Simulation summary

Task: estimate the DFT-HSE06 result for tetragonal Hg2PoTe (space group P4/mmm).
Answer: calculated band gap E_g 0.00 eV

Q: What does DFT-HSE06 give for tetragonal Al2GeO (space group I-42d)?
A: The calculated band gap E_g is 0.00 eV.

Experiment gives Co (A1, Fm-3m) a band gap of 0 eV (metallic, no gap).
Q: What does GW (G₀W₀@PBEsol) give for beta-Co (spins up-up-down-down)?
A: The calculated band gap E_g is 0.00 eV.

Task: estimate the WC result for monoclinic Sr2ZrPbO6 (strontium zirconium lead oxide) (space group P2_1/c).
Answer: calculated band gap E_g 2.31 eV

Q: What does SCAN give for orthorhombic Mn3B (manganese boride) (space group Pnma) (on the lattice of Mn3C)?
A: The calculated band gap E_g is 0.00 eV.

Q: What does DFT-HSE06 give for trigonal Ag2SrSeTe (space group P3m1) (-3% biaxial strain in the (10-10) plane)?
A: The calculated band gap E_g is 1.17 eV.

Q: What does DFT-PBEsol give for tetragonal Ba2ScFeO6 (barium scandium iron oxide) (space group P4/mmm) (spins up-up-down)?
A: The calculated band gap E_g is 0.00 eV.

Task: estimate the r²SCAN-L result for monoclinic Cr-Pd-Au compound CrPd6Au2 (space group C2/m).
Answer: calculated band gap E_g 0.00 eV

Task: estimate the DFT-HSE06 result for cubic PrAg7O12 (praseodymium silver oxide) (space group Im-3) (remark: 4f levels left out).
Answer: calculated band gap E_g 0.00 eV

Q: What does DFT-PBEsol give for rhombohedral ZnCsAs3O6 (space group R3)?
A: The calculated band gap E_g is 2.84 eV.

Q: What does DFT-HSE06 give for La3CoAlS7 (space group P63) (spins ferromagnetic)?
A: The calculated band gap E_g is 2.10 eV.

Task: estimate the DFT-HSE06 result for monoclinic BaZrHf2O7 (barium zirconium hafnium oxide) (space group C2).
Answer: calculated band gap E_g 5.22 eV

As measured, unstrained BaMgF4 (Cmc21) has an optical gap of 9.5 eV (absorption onset from transmission and excitation spectra).
Task: estimate the SCAN0 result for orthorhombic BaMgF4 (barium magnesium fluoride) (space group Cmcm) (+3% uniaxial strain along [010]).
Answer: calculated band gap E_g 10.22 eV

Task: estimate the HISS+SOC result for MoPtGa (space group Cmmm) (on the lattice of MoPtAl) (remark: doubtful: it relaxed to a cell whose proportions differ from the given one's by over 8%).
Answer: calculated band gap E_g 0.00 eV

Q: What does HSE12 give for Au5In (space group P2/m)?
A: The calculated band gap E_g is 0.00 eV.

Q: What does DFT-HSE06 give for rhombohedral Ba-Ni-Cu compound BaNiCu2 (space group R3m) (-2% biaxial strain in the (0001) plane)?
A: The calculated band gap E_g is 0.00 eV.

Task: estimate the evGW0@r²SCAN result for Ti3Pt4Bi4 (space group I-42m) (+2% biaxial strain in the (100) plane, other dimensions held).
Answer: calculated band gap E_g 0.53 eV

In the lab, EuCd2P2 (P-3m1) shows a band gap of 1.23 eV (4 K, infrared transmission edge).
Task: estimate the DFT-PBEsol result for trigonal EuCd2P2 (europium cadmium phosphide) (space group P-3m1).
Answer: calculated band gap E_g 0.00 eV

Q: What does DFT-HSE06 give for trigonal Ir-Ag-Cu-Al compound IrAg2CuAl4 (space group P3m1)?
A: The calculated band gap E_g is 0.00 eV.

Task: estimate the DFT-HSE06 result for BaSrTi2Sn4O12 (space group I4mm) (+2% biaxial strain in the (001) plane).
Answer: calculated band gap E_g 2.52 eV

Q: What does PBE0@PBE give for In3GaSe4 (space group P3m1) (-0.8% uniaxial strain along [11-20])?
A: The calculated band gap E_g is 1.75 eV.

Q: What does DFT (LDA) give for tetragonal Ti-Cu compound Ti3Cu4 (space group I4/mmm) (+2.4% biaxial strain in the (001) plane)?
A: The calculated band gap E_g is 0.00 eV.

Task: estimate the HSE03 result for Mo3IrPtAl3 (space group P3) (P3 order with 50% unlike pairs).
Answer: calculated band gap E_g 0.00 eV

Q: What does N12-SX give for CdHg3Mg4S2Se6 (space group Cm) (+2% uniaxial strain along [010])?
A: The calculated band gap E_g is 1.12 eV.